rVV10 run on zinc-blende AlP [F-43m] finished: ΔE_f = -0.7 eV per atom [lab value: formation enthalpy -160 kJ/mol (298 K, thermochemical tables)]
GGA-PBEsol run on EuIn2As2 (europium indium arsenide) [P6_3/mmc, hexagonal] finished: ΔE_f = -0.6 eV per atom
r2SCAN0 run on gamma′-Fe4N [Pm-3m] finished: ΔE_f = 0.0 eV per atom [lab value: formation enthalpy -2.55 kcal/mol, or -0.0221 eV/atom (298 K)]
HSEsol run on Ti2SnC MAX phase [P63/mmc] finished: ΔE_f = -0.9 eV per atom
HSEsol run on alpha-TeO2 [P41212] finished: ΔE_f = -1.0 eV per atom [lab value: formation enthalpy -323.42 kJ/mol (298 K)]
LAK run on intermetallic CeAl2 [Fd-3m, cubic] finished: ΔE_f = -0.5 eV per atom [lab value: formation enthalpy -39 kcal/mol (298 K)]
B3LYP run on BeBr2 [Ibam] (remark: it relaxed far from the starting structure) finished: ΔE_f = -1.2 eV per atom [lab value: formation enthalpy -88.4 kcal/mol (298 K)]
r2SCAN+D3 run on cubic Hf3N4 [I-43d] finished: ΔE_f = -1.9 eV per atom
HSEsol run on DyCuGe (dysprosium copper germanide) [P6_3mc, hexagonal] finished: ΔE_f = -0.8 eV per atom
AM05 run on Nd2Te3 (neodymium telluride) [Pnma, orthorhombic] finished: ΔE_f = -1.5 eV per atom [lab value: Nd2Te3 (phase not stated): formation enthalpy -190 kcal/mol (298 K)]
r2SCANh run on Rh2Si (rhodium silicide) [Pnma, orthorhombic] finished: ΔE_f = -0.9 eV per atom
HSE run on CrP4 (chromium phosphide) [C2/c, monoclinic] finished: ΔE_f = -0.3 eV per atom
r2SCAN0 run on rhombohedral CsGeCl3 [R3m] finished: ΔE_f = -1.5 eV per atom
RPBE run on KAg11V4O16 [Pbca] (remark: it relaxed far from the starting structure) finished: ΔE_f = -1.1 eV per atom
rev-vdW-DF2 run on tetragonal CsAuI3 perovskite finished: ΔE_f = -0.7 eV per atom
optB86b-vdW run on HgIn2S4 (mercury indium sulfide) [Fd-3m, cubic] finished: ΔE_f = -0.5 eV per atom
vdW-DF-cx run on LaB6 (lanthanum boride) [Pm-3m, cubic] finished: ΔE_f = -0.6 eV per atom [lab value: formation enthalpy -400.4 kJ/mol (298 K, solution calorimetry in Pt)]
r²SCAN run on alpha-Co2Si finished: ΔE_f = -0.3 eV per atom [lab value: formation enthalpy -123 kJ/mol (powder, 298 K, Knudsen effusion mass spectrometry)]
optB86b-vdW run on intermetallic Pd2Al [Pnma, orthorhombic] finished: ΔE_f = -0.8 eV per atom
r2SCAN+U run on NaCrSi2O6 [C2/c, monoclinic] finished: ΔE_f = -2.8 eV per atom
PET-OMATPES (a learned potential that was trained on r2SCAN), at its own relaxed structure and not DFT's run on antifluorite Mg2Ge [Fm-3m, cubic] finished: ΔE_f = -0.3 eV per atom [lab value: formation enthalpy -103 kJ/mol (least negative of the published measurements)]
HSE06+D3 run on LiSrAl3N4 (lithium strontium aluminum nitride) [P-1, triclinic] finished: ΔE_f = -1.4 eV per atom
MACE-MPA-0 (a learned potential that was trained on PBE), at its own relaxed structure and not DFT's run on TaMn2 [P63/mmc] finished: ΔE_f = -0.2 eV per atom [lab value: formation enthalpy -43 kJ/mol (give or take 0.026, by direct synthesis calorimetry)]
GGA-PBE run on β-CdTeO3 finished: ΔE_f = -1.1 eV per atom [lab value: CdTeO3 (phase not stated): formation enthalpy -645.6 kJ/mol (crystalline)]